r2SCAN+rVV10 predicts that NbWS₃Te [P3m1] has a density of states N(E) averaged over approximately EF ± 0.2 eV of 0.609 states/eV per atom.

GGA-PBE predicts that barium indium oxide [Ima2] (+1% uniaxial strain along [001]) has a longest Ba bond length in the first coordination shell of 2.905 Å and an average transverse strain of -0.273 %.

MACE-MPA-0 (machine-learned potential) gives rock salt hafnium(IV) carbide [Fm3̄m] (at 20 GPa) a V/N of 12 Å³/atom.

SevenNet-0 (machine-learned potential) gives Cu₂FeSn [Amm2] a lowest zone-center optical phonon frequency (negative if imaginary) of 71.45 1/cm.

GGA-PBEsol gives Rb₂ClBr [P4/mmm] (-1.5% biaxial strain in the (001) plane) a V/N of 31 Å³/atom.

GGA-PBE predicts that Ti₂P₄Te [P6̄m2] has a theoretical electronic band gap of 0.0 eV.

r²SCAN gives NbTi3Si2Ge2 [Pmmm] (-2% uniaxial strain along [001]) a longest Ti bond length in the first coordination shell of 2.970 Å and an average transverse strain of 0.864 %.

Experiment gives Fe3Ga (Pm-3m) a volume of 12.67 Å³/atom (diffraction). GGA-PBE predicts that D03 Fe₃Ga [Fm3̄m] has a V/N of 12 Å³/atom.

GGA-PBE predicts that YInN₂ [R3̄m] has a reciprocal of the direction-averaged inverse hole effective mass of 0.618 mₑ.

When Rb2Sn2O3 (R-3m) is measured, the volume is 23.07 Å³/atom (diffraction). SevenNet-0 (machine-learned potential) gives Rb2Sn2O3 [R-3m] a V/N of 25 Å³/atom.

In the lab, unstrained AlAs (zinc blende, F-43m) shows a highest zone-centre phonon of 363 cm⁻¹ (Raman). PBE+D3(BJ) predicts that WZ aluminium arsenide (+3% biaxial strain in the (0001) plane) (remark: without LO-TO splitting) has a highest phonon wavenumber at q = 0 (without LO–TO splitting) of 351 1/cm.

HSE06 gives delafossite CuInO2 [R-3m] (-3% uniaxial strain along [0001], other dimensions held) a theoretical minimum direct band gap of 2.691 eV.